Simulation summary

| crystal | space group | case | observed | method | remark | result |
|---|---|---|---|---|---|---|
| tetragonal SrTiO3 | I4/mcm | (001) plane strained biaxially by -3.6% | - | rigid-ion Morse (force field) | doubtful | E_strained − E_unstrained 28.34 meV atom⁻¹; direction-averaged in-plane stress σ_ip (positive for tension) -11.12 GPa |
| In5GaBi6 | P-4m2 | -0.75% biaxial strain in the (100) plane | - | PBEsol | doubtful | electronic density of states near the Fermi level (within about 0.4 eV) 0.277 states/eV per atom; E_strained − E_unstrained 0.846 meV atom⁻¹ |
| intermetallic Mn6GaBi | P-6m2 | - | - | PET-OMat-S (machine-learned potential) | - | Hill shear modulus 23.10 GPa; E_Hill 62.50 GPa; second-order elastic constant C11 86.57 GPa; second-order elastic constant C12 71.49 GPa; second-order elastic constant C13 37.94 GPa; second-order elastic constant C33 180.0 GPa |
| ZrTiO4 | P-4m2 | at 8 GPa | - | PET-OMAD-S (machine-learned potential) | - | average volume per atom 10 Å^3/atom |
| intermetallic RuRh2Co3 | P3m1 | - | - | MACE-MPA-0 (machine-learned potential) | - | lowest optical-branch frequency at the BZ center (negative for an imaginary mode) 73.21 cm⁻¹ |
| 21R-SiC | R3m | -0.75% uniaxial strain along [0001] | unstrained SiC (alpha, wurtzite, P63mc): hole mass 1 m_e (300 K) | PBE | - | hole conductivity effective mass (directional harmonic mean) 0.623 m₀; E_strained − E_unstrained 0.996 meV atom⁻¹; uniaxial stress (tension positive) -3.987 GPa |
| defect chalcopyrite CdGa2Se4 | - | (110) plane strained biaxially by -0.75% | unstrained CdGa2Se4 (I-4): electron mass 0.14 m_e (single crystal, 13 K, analysis of measured exciton spectra) | PBE+D3 | - | average electron effective mass 0.14 m₀ |
| yellow TlI | - | - | band gap 2.87 eV (single crystal, 2 K, polarised reflectance) | GW (G₀W₀@PBEsol) | - | calculated VBM–CBM gap 3.0 eV |